Calculated properties

Compound  Symmetry  Case  Method  Remark  Result  measured
Ba3In2O5Cl2  #139  -  DFT (r2SCAN)  -  shear modulus 36 GPa; Young's modulus 93 GPa  -
MgTeO4  #13  -  hybrid DFT (HSE06)  -  theoretical band gap 3.62 eV  -
Mg2V4O9  C2/c  -  r2SCAN+U  -  volume 10.1 Å³ per atom  -
wurtzite lithium chloride  -  -  r2SCAN+rVV10  -  relative energy of the rock-salt form -19 meV per atom  -
Pr12Ni6Tl intermetallic  #204  (211) slab, ISPIN = 1  DFT (r2SCAN)  -  surface energy 0.98 J/m²  -
NbMnSi  P-62m  -  r2SCAN+rVV10  -  volume 14.3 Å³ per atom  volume 14.07 Å³/atom (diffraction)
Cu2NiSiO5  #12  -  PBEsol+DMFT at 600 K, paramagnetic  -  largest instantaneous local moment along one axis by DMFT 1.92 μB; paramagnet's largest lasting local moment along one axis by DMFT 1.89 μB; gap of the paramagnet by DMFT 3.21 eV  -
Ca3Hf2O7  Ccce  -  DFT (r2SCAN)  -  magnetic moment 0.00 μB per atom  -
wurtsalt ZnZrN2  #156  -  derived from r2SCAN and from AFQMC on cohesion (with the RPA's size correction)  -  cohesive energy by AFQMC per volume 0.4432 eV/Å³  -
La5AsS4  Immm  -  DFT (r2SCAN)  -  volume 26.4 Å³ per atom  -
copper manganese selenide Cu4MnSe4  #166  -  DFT (r2SCAN)  the magnetic order is undecided  magnetic moment 0.49 μB per atom  -
Na4OCl2  #139  -  DFT (r2SCAN)  -  magnetic moment 0.00 μB per atom  -
CsCl-type MgRh  Pm-3m  -  DFT (r2SCAN)  -  volume 14.8 Å³ per atom  volume 14.88 Å³/atom (diffraction)
potassium gold arsenide K3Au3As2  #166  -  r2SCAN+rVV10  -  density 6.66 g/cm³; cohesive energy 3.08 eV/atom  -
Fe2Co3 intermetallic  #139  -  DFT (r2SCAN)  -  shear modulus 121 GPa; Young's modulus 303 GPa  -
CaCo2GeN  #63  -  DFT (r2SCAN)  -  theoretical band gap 0.00 eV  -
cobalt gallate (CoGa2O4)  #91  -  r2SCAN+U  -  largest atomic moment 2.59 μB; magnetisation 0.00 T; lead of parallel spins over the best other order -5 meV per magnetic atom  -
manganese cobalt germanide Mn4Co11Ge5  #166  -  DFT (r2SCAN)  -  magnetic moment 1.30 μB per atom  -
OsAsTe  P21/c  -  DFT (r2SCAN)  -  volume 20.1 Å³ per atom  -
Sc6SbSe5  C2/m  -  r2SCAN+rVV10  -  density 5.19 g/cm³; energy above competing phases 39 meV/atom; cohesive energy 5.17 eV/atom; states at Fermi level 0.54 per eV per atom  -
CrN2  P63/mmc  (10-11) surface, no spin  DFT (r2SCAN)  -  work function 4.36 eV  -
iron(II) oxide (FeO)  #139  -  UppASD on a fit to orders in HSE06  near the ordering temperature  frequency of the highest magnons at 300 K 5.4 THz  -
Cs2Al2O(PO4)2  #2  -  DFT (r2SCAN)  -  theoretical band gap 5.76 eV  -
Th6Mn23-type Zr6Fe23  #225  -  DFT (r2SCAN)  -  bulk modulus 148 GPa  -
TcRu intermetallic  #187  -  the RPA on formation and cohesion (on r2SCAN's orbitals)  -  formation energy by the RPA -0.07 eV per atom; cohesive energy by the RPA 6.82 eV per atom  -
TaMoCo6 intermetallic  #187  (20-21) slab  DFT (r2SCAN)  -  surface energy 2.74 J/m²  -
cubic Laves phase HfCo2(210) slab  -  -  DFT (r2SCAN)  -  surface energy 2.63 J/m²  -
lithium manganese nitride LiMn2N3  #36  -  DFT (r2SCAN)  -  shear modulus 40 GPa; Young's modulus 107 GPa  -
tin vanadium oxide SnV6O12  #2  -  r2SCAN+U  -  density 4.59 g/cm³; energy above competing phases 73 meV/atom  -
potassium sodium zinc phosphide K2Na2ZnP2  #166  -  AFQMC on cohesion (against r2SCAN)  -  correction by AFQMC to the cohesive energy -0.02 eV per atom  -
magnesium bismuth nitride Mg2BiN  #74  -  r2SCAN+rVV10  -  magnetic moment 0.00 μB per atom  -
CaBeAsF  #129  -  DFT (r2SCAN)  -  density 3.83 g/cm³; energy above competing phases -14 meV/atom; cohesive energy 4.49 eV/atom  -